{"compound": "monoclinic CaMg5AlIn", "space_group": "No. 15", "method": "HSE06", "volume [Å³/atom]": 23.8}
{"compound": "tetragonal Cu2MoSe4", "space_group": "No. 121", "method": "r2SCAN+rVV10", "volume [Å³/atom]": 23.2}
{"compound": "orthorhombic Rb2PdN2O4Cl2", "space_group": "No. 64", "observed": "volume 20.71 Å³/atom (diffraction)", "method": "HSE06", "volume [Å³/atom]": 21.6}
{"compound": "Sc6GeS5", "space_group": "C2/m", "method": "r2SCAN", "volume [Å³/atom]": 18.3}
{"compound": "tetragonal Ni3AuZn2", "space_group": "No. 123", "method": "PBEsol", "volume [Å³/atom]": 12.2}
{"compound": "orthorhombic Cu3AgTiTe4", "space_group": "No. 23", "method": "PET-OMat-S (machine-learned potential)", "volume [Å³/atom]": 25.4}
{"compound": "monoclinic BaCaAuO2Cl", "space_group": "No. 10", "method": "HISS", "volume [Å³/atom]": 22.3}
{"compound": "orthorhombic V3C2", "space_group": "No. 63", "method": "PET-OMat-S (machine-learned potential)", "volume [Å³/atom]": 9.8}
{"compound": "orthorhombic TiAl5", "space_group": "No. 65", "method": "PET-OMAD-S (machine-learned potential)", "volume [Å³/atom]": 15.7}
{"compound": "Co3ZnGa2", "space_group": "P4/mmm", "method": "HISS", "volume [Å³/atom]": 11.2}
{"compound": "trigonal MgAu2AgAl2", "space_group": "No. 164", "method": "N12", "volume [Å³/atom]": 16.7}
{"compound": "tetragonal CaRuRhC2", "space_group": "No. 119", "method": "PBEsol", "volume [Å³/atom]": 13.7}
{"compound": "monoclinic ordered TaSe0.75S1.25", "space_group": "No. 8", "method": "rVV10", "volume [Å³/atom]": 21.5}
{"compound": "triclinic Al2Sn4O11", "space_group": "No. 2", "method": "rev-vdW-DF2", "volume [Å³/atom]": 12.7}
{"compound": "Na2Nb2Se3Te", "space_group": "Cm", "method": "PBEsol", "volume [Å³/atom]": 21.1}
{"compound": "rhombohedral InAsSnS", "space_group": "No. 160", "method": "r2SCAN", "volume [Å³/atom]": 27.5}
{"compound": "tetragonal barium molybdate", "observed": "volume 16.67 Å³/atom (298 K, diffraction)", "method": "r2SCAN", "volume [Å³/atom]": 16.7}
{"compound": "TaCo6Ga", "space_group": "P4/mmm", "method": "SevenNet-0 (machine-learned potential)", "volume [Å³/atom]": 11.8}
{"compound": "rhombohedral RbAlSbH", "space_group": "No. 160", "method": "HSE06", "volume [Å³/atom]": 27.6}
{"compound": "tetragonal Y4ScSe4", "space_group": "No. 87", "method": "r2SCAN", "volume [Å³/atom]": 24.8}
{"compound": "In3GaAl2N3AsP2", "space_group": "P1", "method": "PBEsol", "volume [Å³/atom]": 17.6}
{"compound": "tetragonal HgTe (mercury telluride)", "space_group": "No. 136", "observed": "HgTe (F-43m): volume 33.85 Å³/atom (diffraction)", "method": "MACE-MPA-0+D3(BJ) (machine-learned potential)", "volume [Å³/atom]": 37.5}
{"compound": "MgSnO3", "space_group": "R3c", "method": "PBEsol", "volume [Å³/atom]": 11.2}
{"compound": "monoclinic Cu3SbTe3Se", "space_group": "No. 8", "method": "PBEsol", "volume [Å³/atom]": 25.9}